First-principles data

- LiCa3NbN4 in Pnna: r²SCANh mean atomic volume 14.4 Å^3/atom
- B5Ru2W in P3m1, #156: r2SCAN formation energy per atom -0.30 eV atom⁻¹
- AuGaHf in F-43m, #216, element: Au: PBEsol, harmonic single-axis r.m.s. vibration amplitude of gold at 298 K calculated with the PBEsol functional 0.071 angstrom
- AsNaTe2Zr2 in R-3m, #166: PBEsol ξ_0 (clean limit) 1009 nm, product λ⟨ω²⟩ of EPC constant and mean square phonon frequency 111 meV², defect-free London length λ_L 81 nm, Allen–Dynes logarithmic average frequency 12.6 meV
- BaBiCs in Pnma, #62: HSE06 calculated E_gap 1.26 eV
- CaMgSn2Sr2 in P-4m2, #115: r²SCAN+rVV10 formation energy per atom -0.73 eV atom⁻¹
- GaNi in P6/mmm, #191: r²SCAN, for the best-conducting or the mean polarisation (remark: above a zero of ε1 at 3.77 eV that is too damped to count) lowest plasmon energy for the electric field along the most conductive direction or averaged over directions 14.85 eV
- cesium hydrosulfide in P4/nmm, #129: r2SCAN net magnetic moment μ 0.00 μB/atom
- H2Rb3SbSn in R3m, #160: HSE06 calculated E_gap 1.69 eV
- H6NaRuZr in F-43m, #216: r2SCAN formation energy per atom -0.33 eV atom⁻¹
- HMoO5TlZn in P21, #4: DD-r²SCANH with spin-orbit coupling calculated E_gap 5.27 eV
- NiTi2S4 in C2/m: r2SCAN mean atomic volume 16.3 Å^3/atom
- Cu2ISr2 in R-3m, #166: r2SCAN mean atomic volume 29.1 Å^3/atom
- GeMgTh in I4/mmm, #139: r2SCAN density 7.60 g/cm^3, formation energy ΔE_cp relative to the most competing phases -37 meV per atom, atomisation energy per atom 4.49 eV atom⁻¹, N(E_F) 0.32 per eV per atom
- Cl9PTe in P4/n, #85: r²SCAN+D4 with independent particles and HSE06's gap spread in the absorption edge across light polarizations 0.99 eV
- KTi3Bi5 in P6/mmm: r²SCAN+rVV10 frequency of the highest optical mode at q = 0 neglecting LO–TO splitting 268 cm^-1, lowest optical phonon frequency 50 cm^-1, frequency ω for in-phase motion of potassium and its periodic copies 63 cm^-1
- AcO4Ta in Cmc21, #36: HSE06 calculated lowest direct bandgap 4.84 eV
- F6Hg2Sn in P-1, #2: rev-vdW-DF2 density 6.92 g/cm^3, formation energy ΔE_cp relative to the most competing phases -65 meV per atom
- Hg2SiSe4 in I-4: r²SCAN+rVV10 net magnetic moment μ 0.00 μB/atom
- P2PtSi2 in P21, #4: r2SCAN net magnetic moment μ 0.00 μB/atom
- AuICl2 in C2/m: r²SCAN+D4 formation energy per atom -0.35 eV atom⁻¹
- Be2CaN2 in I4/mcm, #140: r2SCAN conduction-band density of states effective mass 0.90 m0, m*_e along the lightest axis 0.34 m0, m*_e along the heaviest axis 0.74 m0, interband spacing to the next-higher band at the electron band edge 2.59 eV, hole DOS mass 4.71 m0, hole effective mass in the lightest direction 1.82 m0
- CdSiP2 in I-42d: QSGW with the vertex fundamental gap from vertex-corrected quasiparticle self-consistent GW 2.22 eV, lowest direct QP bandgap (QSGW incl. vertex correction) 2.22 eV; vs measured: band gap = 2.1 eV (chalcopyrite, 77 K, pseudodirect), smallest direct gap = 2.71 eV (300 K, reflectance spectra)
- cubic perovskite cesium tin chloride, start: r²SCAN: GW (G0W0 from r²SCAN) calculated E_gap 1.87 eV; vs measured: band gap = 2.83 eV (cubic perovskite, powder, 300 K, UV-visible diffuse reflectance)
- C3H in P63/mcm, #193: r2SCAN mean atomic volume 5.8 Å^3/atom
- Ba2ThMn2As4 in C2/m: HSE06 calculated lowest direct bandgap 1.01 eV
- tetratin triphosphide in R-3m, #166: r²SCAN+rVV10 density 5.87 g/cm^3, atomisation energy per atom 3.55 eV atom⁻¹, N(E_F) 0.23 per eV per atom; vs measured: density = 5.87 g/cm³ (As3Sn4 type, X-ray diffraction)
- AlGaN2 in P3m1, #156: r²SCAN+D4 formation energy per atom -1.20 eV atom⁻¹
- As2Ge2Se3Te2 in P-3m1, #164: vdW-DF-cx net magnetic moment μ 0.00 μB/atom
- 2H-LiNbS2: r²SCAN+D4 formation energy per atom -1.53 eV atom⁻¹
- LiSnSb in F-43m: PBE density 5.57 g/cm^3, formation energy ΔE_cp relative to the most competing phases 72 meV per atom, atomisation energy per atom 2.71 eV atom⁻¹, N(E_F) 0.06 per eV per atom
- ScSbF6 in R-3: r2SCAN formation energy per atom -3.26 eV atom⁻¹